DFT results

DFT-HSE06 run on K2PbGeBr6 [R3], at 1.5 GPa finished: volume change = -10.26 %
BEEF-vdW run on I2 Lu2 Pb1 [No. 166], -2.25% biaxial strain in (0001), no Poisson relaxation finished: mean density of states in a window of roughly ±0.2 eV centred on EF = 0.168 states/eV per atom, strain-induced change in total energy = 8.079 meV atom⁻¹, mean biaxial stress (tension positive) = -1.414 GPa
DFT-PBEsol run on As1 Ca2 N1 Zn1 [No. 11] finished: incompressibility = 64 GPa
MACE-MPA-0 (machine-learned potential) run on Cd1 O6 Sr2 Te1 [No. 225] finished: volume = 15 Å^3/atom
MACE-MPA-0 (machine-learned potential) run on Mg1 Pb1 S4 Sn1 Zn1 [No. 10] finished: formation energy = -0.7 eV/atom
DFT (LDA) run on Li1 Nb1 Os1 Pb1 [No. 216], with the lattice vectors of LiNbOsSn finished: static dielectric constant κ = 46
DFT-r2SCAN run on Mg1 O2 Zn1 Zr6 [No. 225] (remark: doubtful: the cell and its end members may not have kept one structure) finished: alloy formation enthalpy from the Pm-3m parent compounds MgZr3O and ZnZr3O = 7.457 meV atom⁻¹
DFT-r2SCAN run on N6 Nb3 Ta2 V1 [No. 187] finished: volume = 10 Å^3/atom
r²SCAN+D4 run on Cu2 O1 S1 [No. 69] (remark: doubtful: the cell and its end members may not have kept one structure) finished: alloy formation enthalpy from the P42/mmc parent compounds CuO and CuS = 104.1 meV atom⁻¹
DFT-PBEsol run on α-boron [No. 166], uniaxial strain ∥ [11-20]: -0.75% (remark: without LO-TO splitting) finished: top zone-centre optical mode = 1186 cm⁻¹
DFT-r2SCAN run on Ir1 Ni1 Sn1 Ti1 [No. 119] (remark: doubtful: differences from other cells or methods may come from unequal k-meshes, smearings or other settings) finished: minimum optical phonon frequency ω_min at the Γ point (imaginary modes negative) = 125.8 cm⁻¹
DFT-PBEsol run on ordered Sn2.5Si1.5Pb [No. 160] finished: volumetric mass density = 6.002 g/cm^3, nearest-neighbor distance averaged over all atoms = 2.667 angstrom, cell parameter a = 4.085 angstrom, lattice parameter c = 62.72 angstrom, mean Pb-site bond distance (CN = 4) = 3.311 angstrom
LDA (VWN) run on ordered Sr0.5Ca0.5Br [No. 166] finished: calculated energy band gap = 0.0 eV
DFT-r2SCAN run on B20 ruthenium monosilicide, uniaxial strain ∥ [110]: +1% finished: strain-induced change in total energy = 1.213 meV atom⁻¹, applied uniaxial stress (σ > 0 for tension) = 2.976 GPa
PBEsol0+SOC run on YSc3O6 [R-3] finished: calculated energy band gap = 6.6 eV
DFT-PBEsol run on cubic thallium hexafluorosilicate (remark: without LO-TO splitting) finished: top zone-centre optical mode = 704 cm⁻¹ [experiment: highest zone-centre phonon 690 cm⁻¹ (powder, ATR infrared spectroscopy)]